{"formula": "Ba2CaTcO6", "sg": "I4/m, no. 87", "xc": "r2SCAN meta-GGA", "average volume per atom [Å^3/atom]": 14.6}
{"formula": "ZnAlPSe", "sg": "R3m, no. 160", "xc": "PBEsol+U", "hole eff. mass (directional harmonic avg.) [m0]": 0.309}
{"formula": "Hf4Pd4TlInSb2", "sg": "I-4, no. 82", "xc": "r2SCAN meta-GGA", "theoretical Eg^dir [eV]": 0.440}
{"formula": "InAlS3", "sg": "Pm-3m, no. 221", "xc": "r2SCAN meta-GGA", "ΔEf [eV atom⁻¹]": -0.30}
{"formula": "Na3AsS4 (sodium thioarsenate)", "sg": "Pmn2_1, no. 31", "xc": "TASK", "remark": "doubtful", "effective mass of electrons [m0]": 2.65}
{"formula": "La5KS8", "sg": "I-4, no. 82", "xc": "DFT (PBEsol)", "average volume per atom [Å^3/atom]": 23.3}
{"formula": "YSc2In2N5", "sg": "R3m, no. 160", "case": "[0001] axis strained by +2.25%, remaining dimensions unchanged", "xc": "r2SCAN meta-GGA", "effective mass of electrons [m0]": 0.57}
{"formula": "K2CAs2", "sg": "I4/mmm, no. 139", "xc": "SCAN0", "theoretical Eg^dir [eV]": 2.950, "optical transition energy (median) [eV]": 4.297}
{"formula": "LiIn3P2Te2", "sg": "P-4m2, no. 115", "xc": "HSE06 hybrid DFT", "ΔEf [eV atom⁻¹]": -0.53}
{"formula": "YAu2Zn5", "sg": "Immm, no. 71", "case": "under biaxial strain of +1.5% in the (001) plane, other dimensions fixed", "xc": "DFT (PBEsol)", "mean density of states in a window of roughly ±0.2 eV centred on EF [states/eV per atom]": 0.368, "strain energy per atom [meV atom⁻¹]": 4.201, "mean biaxial stress (tension positive) [GPa]": 2.756}
{"formula": "PtLi", "sg": "Pmmn, no. 59", "case": "in the unit cell of PtPd", "xc": "DFT (PBEsol)", "mean density of states in a window of roughly ±0.2 eV centred on EF [states/eV per atom]": 0.617, "⟨vF⟩ [10⁵ m/s]": 4.026, "polycrystalline shear modulus in the Voigt-Reuss-Hill approximation [GPa]": 32.36, "Young's modulus (Voigt–Reuss–Hill average) [GPa]": 82.59, "Poisson's ratio νH in the Hill approximation": 0.276, "longitudinal sound velocity vl (polycrystalline) [km/s]": 3.032}
{"formula": "scheelite-type yttrium orthovanadate", "sg": "I4_1/a, no. 88", "xc": "WC", "remark": "doubtful: it includes the strain energy of another functional's geometry", "ΔEf [eV atom⁻¹]": -3.04}
{"formula": "BaSrY2O5", "sg": "P-1, no. 2", "case": "biaxially strained by -1.5% in the (001) plane", "xc": "r2SCAN meta-GGA", "average volume per atom [Å^3/atom]": 16.4}
{"formula": "PbCrF4", "sg": "C2/m, no. 12", "xc": "SevenNet-0 (machine-learned potential)", "remark": "without LO-TO splitting", "highest phonon wavenumber at q = 0 (without LO–TO splitting) [cm^-1]": 427}
{"formula": "Hg3S2Se", "sg": "P-4m2, no. 115", "case": "P-4m2 atomic arrangement with 22% mixed pairs", "xc": "Stillinger-Weber (force field)", "average volume per atom [Å^3/atom]": 26.1}
{"formula": "Au2Al2S3Te", "sg": "C2, no. 5", "xc": "HSE06 hybrid DFT", "theoretical band gap [eV]": 2.34}
{"formula": "Bi3PS3Te3", "sg": "Pm, no. 6", "xc": "r2SCAN+rVV10", "average volume per atom [Å^3/atom]": 29.0}
{"formula": "wurtzite InP", "sg": "P63mc", "xc": "DFT (PBEsol)", "hole eff. mass (directional harmonic avg.) [m0]": 0.149, "expt.": "InP (P63mc): hole mass = 0.81 m_e (nanostructure, along c, magneto-photoluminescence up to 29 T)"}
{"formula": "Ba2SrRuSe6", "sg": "R-3, no. 148", "xc": "TM", "remark": "doubtful: it includes the strain energy of another functional's geometry", "ΔEf [eV atom⁻¹]": -1.11}
{"formula": "Ba3Mg3In2Ga", "sg": "P-62m, no. 189", "case": "under biaxial strain of +3% in the (11-20) plane, other dimensions fixed", "xc": "r2SCAN meta-GGA", "mean density of states in a window of roughly ±0.2 eV centred on EF [states/eV per atom]": 0.923, "strain energy per atom [meV atom⁻¹]": 10.82, "mean biaxial stress (tension positive) [GPa]": 1.670}
{"formula": "MgCd2Zn3S6", "sg": "P3m1, no. 156", "case": "biaxially strained by +1% in the (11-20) plane", "xc": "SCAN0", "theoretical Eg^dir [eV]": 3.368}
{"formula": "MgLa2GeO6", "sg": "R-3", "xc": "HSE06 hybrid DFT", "unit-cell parameter a [Å]": 5.514, "c-axis length [Å]": 13.29, "density [g/cm³]": 6.702, "average distance from each atom to its closest neighbor [Å]": 2.013, "shortest La nearest-neighbour distance [Å]": 2.420, "largest La–ligand distance in the first coordination shell [Å]": 2.420}
{"formula": "KClF6", "sg": "R-3m", "case": "+1.6% biaxial strain in the (11-20) plane, other dimensions held", "xc": "DFT (PBEsol)", "remark": "doubtful", "effective mass of electrons [m0]": 1.94}
{"formula": "Cs4TaSb3N8", "sg": "P-4", "xc": "DFT (PBEsol)", "ΔEf [eV atom⁻¹]": -0.11}